DFT results

formula	space group	case	expt.	theory	remark	result
B6Ti2V	No. 191	-	-	MACE-MPA-0 (machine-learned potential)	-	lowest optical phonon at the zone centre (negative if imaginary) 249.3 cm⁻¹
Ag2CoSn	No. 194	-	-	mTASK	-	density of states within about 0.2 eV of the Fermi level 0.644 states/eV per atom; spin polarisation near the Fermi level -58.37 %
Ga2S2Te	I41md	+1.5% biaxial strain in the (110) plane, other dimensions held	-	r2SCAN	-	energy relative to the unstrained cell 2.500 meV/atom; mean in-plane stress, positive in tension 0.997 GPa
C3VZr2	No. 71	-	-	LDA	-	density of states within about 0.2 eV of the Fermi level 0.387 states/eV per atom
Pt2AgGa	P4/mmm	-	-	HSE06	-	theoretical band gap 0.00 eV
MgPb3S5Sn	No. 160	-	-	HSE06	-	density 6.310 g/cm³; mean distance to the nearest neighbour 2.865 Å; lattice constant a 4.080 Å; lattice constant c 50.65 Å; mean distance from the Mg site to its 6 nearest neighbours 2.721 Å
vacancy-ordered double perovskite Cl6Rb2Sn	-	-	formation enthalpy -1529 kJ/mol (powder, 298 K, solution calorimetry)	LDA	-	energy of formation -1.83 eV per atom
Al3PSb2	No. 44	-	-	PET-OMat-S (machine-learned potential)	-	volume 26.7 Å³ per atom
AgB6Nb2	No. 191	-	-	PET-OMAD-S (machine-learned potential)	-	elastic constant C44 106.0 GPa; Poisson's ratio (Hill average) 0.281; longitudinal speed of sound in a polycrystal 7.548 km/s; transverse speed of sound in a polycrystal 4.169 km/s; elastic Debye temperature 654.9 K
Au2SSe3Tl2	No. 38	-	-	HSE06	doubtful	theoretical band gap 0.46 eV
TiPdGe	P-62m	-	-	PBEsol	-	density of states within about 0.2 eV of the Fermi level 0.540 states/eV per atom
F4Si	No. 217	-	volume 15.83 Å³/atom (diffraction)	CHGNet 0.3.0+D3(BJ) (machine-learned potential)	-	volume 15.0 Å³ per atom
AgCl6IrRb2	No. 164	-	-	PET-OMat-S (machine-learned potential)	-	volume 30.6 Å³ per atom
AsFS2Se3	No. 1	-	-	HSE06+D3(BJ)	-	mean electron mass 0.75 electron masses
Al4Co3Ru	No. 123	-	-	LDA	-	volume 11.5 Å³ per atom
AuGaTi	No. 216	-	-	LMBJ	-	theoretical band gap 0.71 eV